First-principles data

We ran HSE06 hybrid DFT on Cu2Al2Se3S (C2) and found that its calculated bandgap is 2.46 eV. Experiment gives LiGe2N3 (Cmc21) a band gap of 4.16 eV. We ran G0W0 with spin-orbit coupling on LiGe2N3 (Cmc21) and found that its calculated bandgap is 4.78 eV. We ran HSE06 hybrid DFT on Rb2Zn3SiAs4 (C222) and found that its calculated bandgap is 0.91 eV. When Ag3Pb2Cl7 (Cmc2_1) is calculated with DD-r2SCANH with spin-orbit coupling, the calculated bandgap is 3.97 eV. Measurements on CaIn2O4 (orthorhombic, Pnma) find a band gap of 3.88 eV (powder, diffuse reflectance). We ran r2SCANh on calcium indate (P2_1/c) and found that its calculated bandgap is 2.64 eV. We ran HSE06 hybrid DFT on ordered CaHg0.5Cd0.5Se2 (I-42m) and found that its calculated bandgap is 2.09 eV. Experimentally, Cu2SiS3 (Cc) has a band gap of 2.56 eV (powder). We ran HSE06 hybrid DFT on Cu2SiS3 (Cmc2_1) and found that its calculated bandgap is 2.39 eV. We ran HSE06 hybrid DFT on Cu2CdSiTeS3 (Cm) and found that its calculated bandgap is 1.71 eV. We ran HSE06 hybrid DFT on MgBeSi2P4 (I-4) and found that its calculated bandgap is 1.96 eV. When ZnBe2Te3 (Cc) is calculated with HSEsol, the calculated bandgap is 2.60 eV. We ran HSE06 hybrid DFT on Ag2SnSe2S (Cmc2_1) and found that its calculated bandgap is 0.82 eV. When SrCaYBiO6 (P-1) is calculated with HSE06 hybrid DFT, the calculated bandgap is 3.82 eV.